DFT results

With r²SCAN, we obtain for FePt2Ni (#65) a N(E) within ~0.4 eV of EF of 0.640 states/eV per atom, a spin polarisation near the Fermi level of -56.21 % and a highest spin magnetic moment among all atomic sites of 3.503 μ_B.
Calculations on LaIrH6 (#166) (+2.4% biaxial strain in (11-20), no Poisson relaxation) with MACE-MPA-0 (machine-learned potential) yield an E_strained − E_unstrained of 5.428 meV atom⁻¹ and an avg. in-plane stress (+ = tension) of 3.657 GPa.
With HSE06, we obtain for SrN6 (#70) a formation energy from the elements of -0.1 eV/atom. As measured, it has a formation enthalpy of 7.2 kJ/mol (298 K).
Calculations on MoGaOCl4 (#5) with LC-ωPBE yield a total magnetic moment per atom of 0.1 Bohr magnetons per atom.
With PBEsol, we obtain for ordered Al0.875Ga0.125P0.375As0.5Sb0.125 (#6) a Vickers hardness HV from an empirical formula of 6.089 GPa, a longitudinal wave velocity of the polycrystalline aggregate of 5.995 km/s, a shear sound speed (polycrystalline) of 3.370 km/s and an elastic-constant Debye temperature TD of 394.9 K.
With PET-OMat-S (machine-learned potential), we obtain for ordered LiMg0.5Zn0.5Sb (#115) a softest optical mode frequency at q = 0 (negative if unstable) of 57.64 1/cm, a lattice thermal conductivity (κxx + κyy + κzz)/3 at 300 K of 3.163 W m⁻¹ K⁻¹, a lattice thermal conductivity perpendicular to the c axis at 300 K of 3.288 W m⁻¹ K⁻¹, a κL along the c axis at 300 K of 2.911 W m⁻¹ K⁻¹ and a mean κ_lat of the monoisotopic crystal at T = 300 K of 3.214 W m⁻¹ K⁻¹.
With WC, we obtain for TiMo5 (#65) (constrained to the VMo5 lattice) a computed Eg of 0.0 eV.
With r²SCAN, we obtain for Ba2PbGeO6 (#4) a reciprocal of the direction-averaged inverse hole effective mass of 3.951 mₑ, a modulus of rigidity (Hill average) of 25.36 GPa, a Hill Young's modulus EH of 66.07 GPa, a Poisson's ratio from the Hill-averaged bulk and shear moduli of 0.302 and a longitudinal wave velocity of the polycrystalline aggregate of 3.900 km/s.
Calculations on HfZrSnS6 (#8) (biaxial ε∥ = +2%, (001) plane) with r2SCAN+D3(BJ) (remark: without LO-TO splitting) yield a highest phonon wavenumber at q = 0 (without LO–TO splitting) of 332 1/cm.
Calculations on Y3InN (#221) (biaxial ε∥ = +2.25%, (001) plane) with HSE06 yield a computed Eg of 0.0 eV.
With HSE03+SOC, we obtain for Sr2Ta2O7 (#12) an average volume per atom of 18 Å^3/atom. In the lab, Sr2Ta2O7 (Cmc21) shows a volume of 13.84 Å³/atom (diffraction).
With BLYP+U, we obtain for AlVO4 (#216) (remark: without LO-TO splitting) a highest phonon wavenumber at q = 0 (without LO–TO splitting) of 999 1/cm.